CaZnBi in I4/mmm
functional: HSE12+SOC
volume: 26.4 Å3/atom

γ-Ba4Ta2O9 in P6_3/m, no. 176
functional: r²SCAN
lowest ω_opt(Γ) (< 0 if imaginary): 37.77 cm-1
ε∞ (isotropic average): 3.634
zero-frequency electronic refractive index (directional average): 1.906
refractive index difference ne − no: -0.103

KAgZn3O4 in Cm, no. 8, +2.4% biaxial strain parallel to (010)
functional: GGA-PBEsol
E(ε) − E(0): 6.951 meV/atom
⟨σ∥⟩ (tension positive): 3.360 GPa

silica in Cc, no. 9
functional: HSE
computed lowest direct bandgap: 7.520 eV
lab value: SiO2 (P42/mnm): optical gap = 8.75 eV (single crystal, 290 K, optical absorption threshold)

InAl3P3Sb in Pmm2, no. 25, +3% biaxial strain parallel to (001)
functional: HSE
computed band gap: 1.60 eV

BeO in P63/m
functional: r²SCAN
G_Hill: 105.1 GPa
VRH-averaged elastic modulus E: 263.4 GPa
ΔE (vs. P42/mnm phase): 55.11 meV/atom
isotropic Poisson ratio (VRH): 0.253
polycrystalline longitudinal sound velocity: 11.15 km/s
lab value: BeO (P63mc): shear modulus = 165 GPa (polycrystal, 293 K), Poisson's ratio = 0.26 (ceramic, 99.5% BeO), longitudinal speed of sound = 11.5 km/s (density 2.84 g/cm3, not fully dense); BeO (α, P63mc): Young's modulus = 386 GPa (99.5% BeO ceramic)

HfCuNiAl in P6_3mc, no. 186
functional: SOGGA
computed band gap: 0.00 eV

NSe2O in P-1, at 1 GPa
functional: Hartree-Fock
computed lowest direct bandgap: 7.678 eV

CuPSe in Pmn2_1, no. 31
functional: optB88-vdW
volume: 18.6 Å3/atom

VBiO5 in C2/c, no. 15, +1.5% (001) biaxial strain, out-of-plane dimension fixed
functional: r²SCAN
E(ε) − E(0): 2.590 meV/atom
⟨σ∥⟩ (tension positive): 1.740 GPa

HfTiMoNi in F-43m, no. 216
functional: PET-OMat-S (machine-learned potential)
formation enthalpy: -0.24 eV atom⁻¹

Sr2AuAs in Fm-3m, no. 225
functional: WC
remark: without LO-TO splitting
highest Γ-point phonon frequency: 133 cm-1

Mn3ZnC in Pm-3m, no. 221, +2.4% (110) biaxial strain, out-of-plane dimension fixed
functional: GGA-PBEsol
electronic density of states near the Fermi level (within about 0.2 eV): 0.720 states/eV per atom
spin polarisation of the electronic states near the Fermi level: -20.41 %
highest spin magnetic moment among all atomic sites: 2.181 Bohr magnetons
⟨σ∥⟩ (tension positive): 6.049 GPa
lab value: unstrained Mn3ZnC (cubic, Pm-3m): ordered moment = 1.6 μB (for Mn, ferromagnetic cubic phase, between 233 K and 380 K)

L12 Ni3Sn in Pm-3m
functional: GGA-PBEsol
remark: doubtful
total EPC strength λ: 0.094
electron mean free path at 300 K: 19.03 nm

YCo2Ge2 in I4/mmm, no. 139, +3% (001) biaxial strain, out-of-plane dimension fixed
functional: LDA
electronic density of states near the Fermi level (within about 0.2 eV): 0.873 states/eV per atom
E(ε) − E(0): 25.87 meV/atom
⟨σ∥⟩ (tension positive): 8.518 GPa

K2AgSb in Cmcm, no. 63, uniaxial [100] strain of -2.25%
functional: GGA-PBEsol
E(ε) − E(0): 2.046 meV/atom
uniaxial stress σ (positive in tension): -0.898 GPa